zinc-blende BP (space group F-43m) (-3% biaxial strain in the (001) plane) was studied in r2SCAN, where its atomic volume equals 11 Å³/atom. In experiments on unstrained BP (F-43m), the volume is 11.77 Å³/atom (diffraction). Within PET-OMat-S (machine-learned potential), WTa2Pt (space group P4/mmm) is found to have an atomic volume of 17 Å³/atom. rhombohedral germanium monotelluride was studied in SCAN, where its atomic volume equals 27 Å³/atom. As measured, GeTe (Fm-3m) has a volume of 26.81 Å³/atom (diffraction). Within PBE+SOC, zinc-blende ZnO is found to have an atomic volume of 12 Å³/atom. Experiment gives ZnO (P63mc) a volume of 11.90 Å³/atom (298 K, diffraction). Within revTPSS, calcium dichloride (CaCl2) (space group Fm-3m) is found to have an atomic volume of 25 Å³/atom. Experimentally, CaCl2 (Pnnm) has a volume of 28.09 Å³/atom (diffraction). hexagonal close-packed zinc metal (pressurized to 15 GPa) was studied in r2SCAN, where its atomic volume equals 13 Å³/atom. In experiments on Zn (P63/mmc) at ambient pressure, the volume is 15.21 Å³/atom (diffraction). Within SCAN, rutile germanium oxide ((001)-plane biaxial strain: -2.4%) is found to have an atomic volume of 9 Å³/atom. As measured, unstrained GeO2 (P42/mnm) has a volume of 9.22 Å³/atom (diffraction). nickel monoaluminide (NiAl) (space group R-3m) was studied in PBEsol, where its atomic volume equals 13 Å³/atom. Measurements on NiAl (Pm-3m) find a volume of 11.96 Å³/atom (diffraction). A15 trivanadium silicide was studied in LAK, where its atomic volume equals 13 Å³/atom. In experiments on it, the volume is 13.15 Å³/atom (diffraction). MoN2W (space group Imm2) was studied in PBEsol, where its atomic volume equals 10 Å³/atom. Within PBEsol, Al2PSb (space group P3m1) ((0001)-plane biaxial strain: -1.5%) is found to have an atomic volume of 24 Å³/atom. CdKSb (space group P4/nmm) was studied in PET-OMAD-S (machine-learned potential), where its atomic volume equals 31 Å³/atom.